## SrEuMg₂Bi₄ (space group Cmcm, orthorhombic)
r²SCAN results
mean atomic volume: 31.5 A^3/atom

## CaCuSn (space group P6̄2m, hexagonal)
r2SCAN+D3(BJ) results
mean atomic volume: 21.2 A^3/atom

## BaPtIn₂ (space group P2₁/m, monoclinic)
GGA-PBEsol results
mean atomic volume: 25.7 A^3/atom

## PdTeO3 (space group C2/m)
vdW-DF3-opt1 results
mean atomic volume: 13.4 A^3/atom

## SrAu₂ZnGa (space group F222, orthorhombic)
r²SCAN results
mean atomic volume: 21.6 A^3/atom

## Ti₄GaGeN₂ (space group P6̄m2, hexagonal)
GGA-PBEsol results
mean atomic volume: 12.6 A^3/atom

## TaVB₄ (space group P6/mmm, hexagonal)
GGA-PBEsol results
mean atomic volume: 8.4 A^3/atom

## Y3PtGa3Sn2 (space group P-62m)
r²SCAN results
mean atomic volume: 22.2 A^3/atom

## Ta₂CoNi₅Al₄ (space group I4/mmm, tetragonal)
MACE-MPA-0 (machine-learned potential) results
mean atomic volume: 12.7 A^3/atom

## CuIn (space group P6/mmm)
r²SCAN results
mean atomic volume: 18.4 A^3/atom

## Li₂ZnHfS₄ (space group P4̄2m, tetragonal)
GGA-PBEsol results
mean atomic volume: 20.9 A^3/atom

## HfSeH₂ (space group R3̄m, rhombohedral)
r2SCAN+D3(BJ) results
mean atomic volume: 12.7 A^3/atom

## YIr₂GaSi (space group P4/nmm, tetragonal)
PET-OMat-S (machine-learned potential) results
mean atomic volume: 17.4 A^3/atom

## SnTiNb₂S₈ (space group C2, monoclinic)
rVV10 results
mean atomic volume: 21.4 A^3/atom

## ordered In₀.₂₅Ga₀.₇₅P₀.₅As₀.₅ (space group Cm, monoclinic)
GFN1-xTB (tight binding) results
mean atomic volume: 23.6 A^3/atom

## ordered BeHg₀.₅Zn₀.₅Se₂ (space group Cm, monoclinic)
GGA-PBEsol results
mean atomic volume: 20.9 A^3/atom

## Bi (space group P6₃/mmc, hexagonal)
PET-OMat-S (machine-learned potential) results
mean atomic volume: 42.9 A^3/atom
measured: Bi (R-3m): volume = 35.39 Å³/atom (diffraction)

## TiAuZn₂ (space group Fm3̄m, cubic)
r²SCAN results
mean atomic volume: 15.1 A^3/atom

## Fe₂AsPSe₂ (space group P2₁, monoclinic)
HSE06 results
mean atomic volume: 14.8 A^3/atom

## ordered In₀.₅Ga₀.₅ (space group Cmmm, orthorhombic)
r²SCAN results
mean atomic volume: 22.2 A^3/atom

## CaAg₂GeS₄ (space group I222, orthorhombic)
PET-OMAD-S (machine-learned potential) results
mean atomic volume: 21.0 A^3/atom

## Mg2Ir3Zn6 (space group C2/m)
r2SCAN+SOC results
mean atomic volume: 14.2 A^3/atom

## UAs2 (space group Pnma)
CHGNet 0.3.0 (machine-learned potential) results
mean atomic volume: 21.4 A^3/atom
measured: UAs2 (P4/nmm): volume = 21.15 Å³/atom (diffraction)

## Al2Si2TeSe (space group P2/m)
rev-vdW-DF2 results
mean atomic volume: 25.5 A^3/atom

## BaCoTaO5 (space group C2/c)
HSE06 results
mean atomic volume: 14.4 A^3/atom

## FeZn₂Al₄Ga₂ (space group Amm2, orthorhombic)
PET-OMat-S (machine-learned potential) results
mean atomic volume: 15.5 A^3/atom

## Fe₃Pb₂Ge (space group P6̄m2, hexagonal)
PET-OMat-S (machine-learned potential) results
mean atomic volume: 18.1 A^3/atom

## Li3TeF (space group Pm-3m)
PET-MAD-S 1.6 (machine-learned potential) results
mean atomic volume: 14.8 A^3/atom

## ordered Hf₂Mo₀.₅W₀.₅Pb (space group P4/mmm, tetragonal)
GGA-PBEsol results
mean atomic volume: 20.0 A^3/atom

## Hf₂InB₂ (space group Cmmm, orthorhombic)
r²SCAN results
mean atomic volume: 14.8 A^3/atom

## ordered WAl₀.₂₅In₀.₇₅O₄ (space group P1̄, triclinic)
CHGNet 0.3.0 (machine-learned potential) results
mean atomic volume: 12.2 A^3/atom

## Ba₂AuAs (space group Fm3̄m, cubic)
HSE06 results
mean atomic volume: 31.9 A^3/atom